| compound | symmetry | case | functional | remark | result | expt. |
|---|---|---|---|---|---|---|
| ZrCu4Ga | F-43m | - | PBEsol | - | mean atomic volume 14 Å³ per atom | - |
| V2WMo2 | R-3m | - | SevenNet-l3i5 (machine-learned potential) | - | G_Hill 44.90 GPa; VRH Young's modulus 127.2 GPa; c11 309.3 GPa; c12 212.9 GPa; c13 234.8 GPa; c33 324.7 GPa | - |
| MgGeS2 | R-3m | - | PBEsol | - | mean atomic volume 19 Å³ per atom | - |
| FeN4 | P-1 | -2% biaxial strain in the (001) plane | PBEsol | - | lowest optical phonon frequency at Γ (imaginary shown as negative) 348.9 cm⁻¹ | - |
| Nb3Au | Pm-3n | - | PBEsol+DMFT | - | maximum PM-phase persistent d-shell moment 0.216 Bohr magnetons; max. instantaneous d moment 1.757 Bohr magnetons; mass enhancement m*/m 1.169 | - |
| Cd3SSeTe | Imm2 | - | LDA | - | calculated band gap 0.4 eV | - |
| InAlN2 | Pmc2_1 | - | PBEsol on HSE06 bands with spin–orbit coupling | - | isotropic average of the electron mobility at room temperature 746.6 cm²/Vs; mean mobility of electrons parallel to the strained plane at room temperature 715.3 cm²/Vs; μe at room temperature (⊥ strained plane) 809.3 cm²/Vs; μp at room temperature (isotropic average) 44.28 cm²/Vs; average hole mobility in the strained plane at room temperature 58.60 cm²/Vs; μp normal to the strained plane at room temperature 15.65 cm²/Vs | - |
| ZnAl3 | P-6m2 | - | PET-OMAD-S (machine-learned potential) | - | G_Hill 10.66 GPa; VRH Young's modulus 30.58 GPa; c11 106.0 GPa; c12 68.85 GPa; c13 56.97 GPa; c33 126.2 GPa | - |
| Na2CaHfTe4 | P2/m | -1.6% biaxial strain in the (001) plane | r2SCAN | - | lowest optical phonon frequency at Γ (imaginary shown as negative) 50.43 cm⁻¹ | - |
| C2HgN2S2 | C2/m | at 0.5 GPa | HSE06+D3 | - | longest Hg bond length in the first coordination shell 2.740 angstrom; volumetric change -4.226 % | - |
| In4Al2As3Sb3 | P3m1 | - | AM05 | - | heat of formation -0.1 eV/atom | - |
| WMo3 | C2/m | - | r2SCAN | - | mean atomic volume 16 Å³ per atom | - |
| Pt3Au2Cu | P-3m1 | -1% uniaxial strain along [1-100] | SevenNet-l3i5 (machine-learned potential) | - | mean atomic volume 16 Å³ per atom | - |
| MgPd2Ag | Fm-3m | - | LDA | - | mean atomic volume 15 Å³ per atom | - |
| Ta2AuAl | P4/mmm | - | OFR2 | - | DOS near EF (about ±0.2 eV) 0.528 states/eV per atom; average Fermi velocity 4.142 10⁵ m/s | - |
| VInSbF6 | P3 | - | PBEsol | without LO-TO splitting | highest-frequency Γ mode without LO–TO splitting 417 cm⁻¹ | - |
| Mn3HgSe2Te2 | P3m1 | - | r2SCAN | not the ground state; without LO-TO splitting | highest-frequency Γ mode without LO–TO splitting 222 cm⁻¹ | - |
| L10 CoPt | P4/mmm | +1% uniaxial strain along [001] | revTPSS | - | DOS near EF (about ±0.2 eV) 0.909 states/eV per atom; average Fermi velocity 4.328 10⁵ m/s; near-EF spin polarization -58.28 %; maximum local spin moment 1.922 Bohr magnetons; energy difference ΔE with respect to the unstrained lattice 0.926 meV atom⁻¹; tension-positive uniaxial stress 2.326 GPa | CoPt (P4/mmm): ordered moment = 1.7 μB (for Co, on a powder) |
| Sn5GeSi4C2 | Cm | +2% biaxial strain in the (001) plane | r2SCAN | - | longest Ge bond length in the first coordination shell 2.199 angstrom; strain along the (001) plane normal -0.785 % | - |
| Na2MnO2 | P-3m1 | - | r2SCAN | - | total magnetic moment per atom 0.9 μB/atom | - |
| ZrSnS4 | Cm | - | vdW-DF3-opt1 | - | calculated band gap 0.9 eV | - |
| PbS | P4/nmm | - | rVV10 | without LO-TO splitting | highest-frequency Γ mode without LO–TO splitting 159 cm⁻¹ | PbS (Fm-3m): highest zone-centre phonon = 65 cm⁻¹ (at 300 K) |
| NbWMo2 | P4/mmm | - | mBEEF | - | DOS near EF (about ±0.2 eV) 0.477 states/eV per atom; average Fermi velocity 7.519 10⁵ m/s | - |
| SrCa2Te3 | P-3m1 | - | MACE-MPA-0+D3(BJ) (machine-learned potential) | - | heat of formation -1.7 eV/atom | - |